Simulation summary

Y2O2Se (yttrium oxyselenide) (P6_3/mmc, no. 194)
functional: r2SCAN
shear modulus: 64.9 GPa
Young's modulus: 165 GPa
Poisson ratio: 0.27
density: 5.53 g/cm³
hydrostatic bulk modulus: 119 GPa
universal anisotropy index: 0.09

RuTe2 (Pa-3)
functional: HSE06
calculated band gap: 0.74 eV
experiment: band gap = 0.39 eV (single crystal, optical absorption)

NiTi4(PO4)6 (R-3, no. 148)
functional: r²SCAN+U
bulk over shear modulus: 1.98
longitudinal sound speed: 7.97 km/s
transverse sound speed: 4.38 km/s
mean sound speed: 4.89 km/s
Debye temperature: 628 K
minimum lattice thermal conductivity: 1.7 W/(m K)

IrAgB (Fdd2)
functional: r2SCAN
formation energy: -0.13 eV per atom

C12H16Br2N4NiO4 (P21/c)
functional: r²SCAN+rVV10
site moments (Ni): 1.65 μB

Y3CF3 (R-3)
functional: r2SCAN
magnetisation: 0.028 T
spin polarisation at Fermi level: 16 %

Sc2V3Si4 (P4_12_12, no. 92)
functional: r2SCAN
field gradient Vzz (Sc): -1.23 ×10²¹ V/m²
field gradient's asymmetry (Sc): 0.72
quadrupole coupling size (Sc): 6.56 MHz
highest NQR line (Sc): 1.33 MHz

Ca2Ag5Zn (Cmcm, no. 63)
functional: r2SCAN
states at the Fermi level: 0.36 per eV per atom

RbCu2I3 (Pnma, no. 62)
functional: r²SCAN+rVV10
electrons per atom (filled shells, Rb 4p): 6.0
band centre from the valence band top (filled shells, Rb 4p): -10.98 eV
electrons per atom (filled shells, Cu 3d): 9.9
band centre from the valence band top (filled shells, Cu 3d): -1.36 eV
electrons per atom (filled shells, I 5p): 5.5
band centre from the valence band top (filled shells, I 5p): -2.74 eV

SrMn(CO3)2 (R-3)
functional: r²SCAN+U
quadrupole coupling size (Mn): 4.38 MHz
highest NQR line (Mn): 1.32 MHz
field gradient Vzz (C): 2.99 ×10²¹ V/m²
field gradient's asymmetry (C): 0.00
field gradient Vzz (O): 12.3 ×10²¹ V/m²
field gradient's asymmetry (O): 0.97

CsAgScCl6 (C2, no. 5)
functional: r²SCAN+rVV10
electron mass (at 7° from [101]): 5.1 m_e
electron mass (along b): 7.5 m_e
electron mass (along [10−1]): 24 m_e

Mg3Rh2Cu (Cmmm, no. 65)
functional: r2SCAN
mean Bader charge (Mg): 1.57 e
mean Bader charge (Rh): -1.87 e
mean Bader charge (Cu): -0.97 e

Ca2YGa8 (Immm, no. 71)
functional: r2SCAN
resistivity times mean free path along worst axis: 85.0 ×10⁻¹⁶ Ω m²

RbMn(NO2)3 (R3, no. 146)
functional: r²SCAN+U shifted to the HSE06 gap
onset of direct absorption at 1 per μm: 4.00 eV
calculated onset above band gap: 0.08 eV
onset of direct absorption at 10 per μm: 4.17 eV
direct absorption at 589 nm: 0.00 per μm
efficiency of an ideal solar cell 0.5 μm thick by direct absorption: 0.0 %

Rb4AcPa3O12 (Im-3m, no. 229)
functional: r2SCAN
permittivity at 633 nm (ε1): 1.4
permittivity at 633 nm (ε2): 0.83

CaAgAl6 (P4/mmm)
functional: r2SCAN
unscreened plasma energy of free electrons: 4.34 eV
least unscreened plasma energy over polarisations: 3.64 eV
lowest plasmon: 12.99 eV
sunlight absorbed by an opaque piece: 39 %
daylight through a 10 nm film: 11 %
width of hyperbolic range: 0.00 eV

SrMg2As2 (P-3m1, no. 164)
functional: r²SCAN+rVV10
distance to the next valence band: 0.00 eV

La2PdGa2 (C2/m)
functional: r2SCAN
volume: 25.1 Å³ per atom

HfCuAu4 (C2/m)
functional: r2SCAN
interband ε2 (0.5 eV): 50
interband ε2 (0.75 eV): 29
interband ε2 (1 eV): 18
interband ε2 (1.25 eV): 14
interband ε2 (1.5 eV): 12
interband ε2 (2 eV): 12

Fr2WI6 (Fm-3m, no. 225)
functional: r²SCAN+U+rVV10
formation energy: -0.92 eV per atom

Sr2Ag4ZnSn3 (P-4m2, no. 115), 119Sn Mössbauer parameters
functional: r2SCAN
mean isomer shift against CaSnO3 or SnO2: 1.95 mm/s

La3Mg3Al8 (Immm, no. 71)
functional: r2SCAN
shear modulus: 42.8 GPa
Young's modulus: 105 GPa
Poisson ratio: 0.22
density: 3.72 g/cm³
hydrostatic bulk modulus: 63.0 GPa
universal anisotropy index: 0.79

SrAl (Cmcm, no. 63)
functional: r2SCAN
colour CIELAB (L*): 73
colour CIELAB (a*): 2
colour CIELAB (b*): 4
colour CIELAB (C*): 4

Li3Nb4O12 (P1, no. 1)
functional: r2SCAN
electrons per atom (filled shells, Nb 4d): 2.5
band centre from the valence band top (filled shells, Nb 4d): -3.36 eV
electrons per atom (filled shells, O 2p): 4.9
band centre from the valence band top (filled shells, O 2p): -1.99 eV

SrAgSbTe3 (P2_1/m, no. 11)
functional: r²SCAN+rVV10
field gradient Vzz (Sb): -6.08 ×10²¹ V/m²
field gradient's asymmetry (Sb): 0.12
quadrupole coupling size (Sb): 79.8 MHz
highest NQR line (Sb): 23.9 MHz

K3Ta2AsSe11 (Cc, no. 9)
functional: r²SCAN+rVV10
electrons per atom (filled shells, Se 4p): 4.4
band centre from the valence band top (filled shells, Se 4p): -2.37 eV

LaRhZn2 (Cmcm, no. 63)
functional: r2SCAN
nearest neighbours (Rh–Zn): 2.61 Å
nearest neighbours (La–Rh): 2.63 Å

Tl4Y3UTe8 (R-3m)
functional: r²SCAN+rVV10
nearest neighbours (Y–Te): 3.10 Å
nearest neighbours (U–Te): 3.15 Å
nearest neighbours (Tl–Te): 3.40 Å

NiPd8Ga2 (C2/m, no. 12)
functional: r2SCAN
site moments (Ni): 1.12 μB

Sc8InGa2 (Immm, no. 71)
functional: r2SCAN
log moment slope with log volume: 0.18
hydrostatic bulk modulus: 66.7 GPa

Rb3Sm3ZrSe8 (R-3m, no. 166)
functional: r²SCAN+rVV10 shifted to the HSE06 gap
remark: 4f levels left out
calculated onset above band gap: 0.28 eV
onset of direct absorption at 10 per μm: 3.00 eV
direct absorption at 589 nm: 0.00 per μm
efficiency of an ideal solar cell 0.5 μm thick by direct absorption: 12.2 %

K4NaNp3O8 (R-3m, no. 166)
functional: r²SCAN+U
nearest neighbours (Np–O): 2.29 Å
nearest neighbours (Na–O): 2.50 Å
nearest neighbours (K–O): 2.70 Å